Calculated properties

- 4-formula-unit SrTiO3 perovskite supercell with 1 Zn substituted for Ti and 2 La for Sr, most favorable arrangement found, cell and ions relaxed, space group P1, referred to pseudo-cubic axes a ≤ b ≤ c: r2SCAN+rVV10 (remark: not checked against measurements) a-axis lattice constant 3.914 Å, b-axis lattice constant 3.923 Å, c 3.926 Å, cell volume per formula unit 60.28 Å3, ⟨B–X–B⟩ angle (B = octahedral cation, X = bridging anion) 161.6 degrees, largest cell-angle deviation Δθ_max from 90° 0.2 degrees
- B and Gd co-doped wurtzite AlN (12.5% and 12.5% of cation sites, respectively), relaxed lattice parameters and positions (zero stress), one Al36B6Gd6N48 SQS, no configurational averaging: r2SCAN+rVV10 (remark: not checked against measurements) a-axis lattice constant 3.166 Å, lattice parameter c 5.016 Å
- polar Pca2₁ phase of Hf0.5Zr0.5O2 with 6.25 cat.% Gd and compensating vacancies on 1.56% of O sites, (111) thin film under -2% biaxial strain, one quasirandom Hf15Zr15Gd2O63 supercell: r2SCAN+rVV10 (remark: not checked against measurements) a-axis lattice constant 5.217 Å, b lattice parameter 5.026 Å, lattice parameter c 5.074 Å
- CaNi2Si2 (I4/mmm): PBEsol cell parameter a 3.939 Å, c 9.5932 Å; vs lab value: a = 3.987, c = 9.672 Å (diffraction)
- layered hexagonal AlN doped with 33.3 cat% Yb, held flat, relaxed lattice parameters and positions (zero stress), one Al32Yb16N48 SQS, no configurational averaging: PBEsol (remark: not checked against measurements) a-axis lattice constant 3.500 Å, lattice parameter c 4.461 Å
- perovskite-phase SrTiO3 with Zr occupying 1 of the Ti sites in 4 formula units, fully strained (001) epi film on SrVO3, SG P4, pc axes a ≤ b: r2SCAN+rVV10 (remark: not checked against measurements; for one orientation of the dopants) a-axis lattice constant 3.818 Å, b-axis lattice constant 3.818 Å, c 4.100 Å, cell volume per formula unit 59.77 Å3, ⟨B–X–B⟩ angle (B = octahedral cation, X = bridging anion) 165.9 degrees
- B2 CaCd: PBEsol cell parameter a 3.770 Å; vs lab value: a = 3.83 Å (bcc)
- layered hexagonal ZnO doped with 16.7 cat% Cd, held flat, relaxed lattice parameters and positions (zero stress), one Zn40Cd8O48 SQS, no configurational averaging: PBEsol (remark: not checked against measurements) a-axis lattice constant 3.475 Å, lattice parameter c 4.558 Å